Calculated properties

rhombohedral Fe3TiZr2 (No. 166) by PET-OMat-S (machine-learned potential) => elastic stiffness coefficient c44 30.41 GPa, ν (Hill average) 0.336, speed of sound (longitudinal, polycrystalline) 5.075 km s⁻¹, isotropic aggregate VS 2.521 km s⁻¹, θD from the mean sound velocity 339.5 K
orthorhombic Rb3FrI4 (No. 65) by PBEsol => V/N 51 A^3/atom
monoclinic HgPbCd2STe3 (No. 6) by HSE06 => theoretical density 6.118 g/cc, mean NN distance 2.729 Å, cell length a 7.491 Å, lattice constant b 4.696 Å, c 8.085 Å, angle β between the conventional lattice vectors a and c 91.02 degrees
PSF3 (Pmn21), at 1.5 GPa by r2SCAN+D4 => V/N 16 A^3/atom
hexagonal Cd4AuZr (No. 191) by r2SCAN => theoretical density 10.03 g/cc, mean NN distance 2.868 Å, cell length a 4.783 Å, c 6.165 Å, avg. NN distance at the Cd site (3 neighbors) 2.761 Å
tetragonal Na2Te (No. 129) by WC => calculated E_gap 1.6 eV
rhombohedral PtSnTiS6 (No. 146), under 6 GPa pressure by r2SCAN0 => calculated minimum direct energy gap 2.022 eV
monoclinic AlB3PAs3 (No. 6) by N12-SX => calculated E_gap 0.5 eV
tetragonal CaS2 (No. 140) by HSE06 => calculated E_gap 2.2 eV
monoclinic In6Zn3HfLa2 (No. 12) by PET-MAD-S 1.6 (machine-learned potential) => E_form -0.3 eV per atom
tetragonal VGdO4 (No. 125), -1% uniaxial deformation along [110] by HSE06 (remark: without LO-TO splitting) => highest phonon wavenumber at q = 0 (without LO–TO splitting) 851 1/cm; vs experimental value: unstrained VGdO4 (I41/a): highest zone-centre phonon = 830 cm⁻¹ (Raman)
orthorhombic GaZr2P (No. 63) by BEEF-vdW => E_form -1.0 eV per atom
HgGaTeI (P3m1) by rVV10 => V/N 35 A^3/atom
NiZrO3 (R-3) by PBEsol (remark: without LO-TO splitting) => highest phonon wavenumber at q = 0 (without LO–TO splitting) 638 1/cm
trigonal Bi4As2Se3 (No. 164) by LDA => lowest zone-center optical phonon frequency (negative if imaginary) 26.10 1/cm
FeCoAl2 (Fm-3m) by HSE06 => N(E) within ~0.2 eV of EF 0.252 states/eV per atom, ⟨vF⟩ 7.718 10⁵ m/s